DFT results

compound, space group, case, functional, remark, result, experimental value
C₁₄H₁₄Cl₂ZnN₂O, P1̄, fixed C₁₄H₁₄Cl₂HgN₂O cell, HSE06+D3, -, calculated lowest direct bandgap 2.930 eV, -
Ga₂B₂N₃As, P3m1, -, rev-vdW-DF2, -, atomic volume 13 Å³/atom, -
NbSn₃S₂Se₆, P3m1, -, r2SCAN+rVV10, -, D(E) averaged from about 0.4 eV below to about 0.4 eV above E_F 0.213 states/eV per atom, -
SrMg2Sb2O8, R-3, -, PBEsol, -, calculated lowest direct bandgap 1.902 eV, -
VNbCo₆, P6̄m2, fixed VCrCo₆ cell, WC, -, calculated bandgap energy 0.0 eV, -
Al₄B₃N₆P, R3m, -, PET-OMat-S (machine-learned potential), -, Hill shear modulus 90.25 GPa; Hill Young's modulus E_H 236.1 GPa; elastic tensor component C11 310.7 GPa; elastic tensor component C12 186.6 GPa; elastic tensor component C13 76.64 GPa; elastic tensor component C33 560.4 GPa, -
CaMg₅As₄, P3̄m1, -, HSE06, -, calculated bandgap energy 1.6 eV, -
TaOsAgO₆, P312, "ε_biax = +2% in the (0001) plane, all other strains zero", LDA, -, net magnetic moment μ 0.1 Bohr magnetons per atom, -
Ba₃SiBr₂, Immm, fixed Ba₃SiCl₂ cell, r²SCAN, -, D(E) averaged from about 0.2 eV below to about 0.2 eV above E_F 0.298 states/eV per atom, -
TiSn₂S₆, P3̄1m, fixed HfSn₂S₆ cell, HSE06, -, calculated bandgap energy 1.0 eV, -
PdPt2NiGe2, P3m1, +3% uniaxial strain along [1-100], MACE-MPA-0 (machine-learned potential), -, atomic volume 15 Å³/atom, -
VC, P6₃/mmc, relaxed from the NiAs structure type, MS1, -, atomic volume 9 Å³/atom, VC (Fm-3m): volume 9.14 Å³/atom (diffraction)
MnGa2SbO8, Cmmm, at 10 GPa, PBEsol, -, atomic volume 10 Å³/atom, -
Ti₂Nb₅, R3̄m, -, MACE-MPA-0 (machine-learned potential), without LO-TO splitting, ω_max(Γ) 220 cm^-1, -
Zn5Hg2Se7, R3m, -, PET-OMat-S (machine-learned potential), -, formation enthalpy -0.5 eV/atom, -
Ta₅VPtSb, Pmm2, -, SevenNet-l3i5 (machine-learned potential), -, lowest zone-center optical phonon frequency (negative if imaginary) 64.26 cm^-1, -
LaFe₂Sn, P6₃/mmc, -, PBEsol, -, formation enthalpy -0.1 eV/atom, -
HgGaSbS, R3m, -, SevenNet-l3i5 (machine-learned potential), without LO-TO splitting, ω_max(Γ) 274 cm^-1, -
LaAlS₃, R3̄c, "uniaxially strained by +3% along [11̄00], zero transverse strain", MN15, "doubtful: the cells may differ in a second way, such as a distortion that only some of them made, so their differences needn't come from the stated change", calculated lowest direct bandgap 4.058 eV, -
Cs₂RbCuF₆, Fm3̄m, -, HSE06, -, maximum local spin moment 1.212 μ_B, -
K₂Se₅, C2/m, -, PBEsol, -, atomic volume 28 Å³/atom, -
Cu₃Ag, I4/mmm, fixed Cu₃In cell, AM05, -, calculated bandgap energy 0.0 eV, -
Mn₂GeCl₆, C2/m, UUDD spin arrangement, optB86b-vdW+U, -, maximum local spin moment 4.641 μ_B; energy relative to the ferromagnetically initialized state 0.023 meV per Mn atom, -
Co₂SiGe, P2₁, -, r²SCAN, -, bulk modulus B_0 208 GPa, -
TiSiO₄, I4₁/a, uniaxial strain ∥ [110]: +4.5%, GW (G₀W₀@r2SCAN), -, calculated lowest direct bandgap 3.964 eV, -
α-O, -, initial structure: C2/c, r2SCAN+D3(BJ), -, Hill shear modulus 1.65 GPa; Hill Young's modulus E_H 4.36 GPa; maximum local spin moment 0.659 μ_B; energy relative to the C2/m phase 0.00 meV atom⁻¹; ν_VRH 0.324, -
ScY₂AlGaN₅, Cm, -, SOGGA, -, atomic volume 14 Å³/atom, -
Ga₃PAs₂, I4̄m2, -, HSE06, -, calculated lowest direct bandgap 1.755 eV, -
Cu2C2N2SeS, Pm, -, SCAN0, -, calculated lowest direct bandgap 4.149 eV, -
PbWF₆, I4/m, -, LAK, doubtful: it includes the strain energy of another functional's geometry, formation enthalpy -2.6 eV/atom, -
MgScTa, I4mm, -, MS2, -, D(E) averaged from about 0.2 eV below to about 0.2 eV above E_F 0.563 states/eV per atom; Fermi-surface average of v_F 2.671 10⁵ m/s, -
In2Ga4AlP7, R3m, at 4.5 GPa, HSE06, -, calculated lowest direct bandgap 2.259 eV, -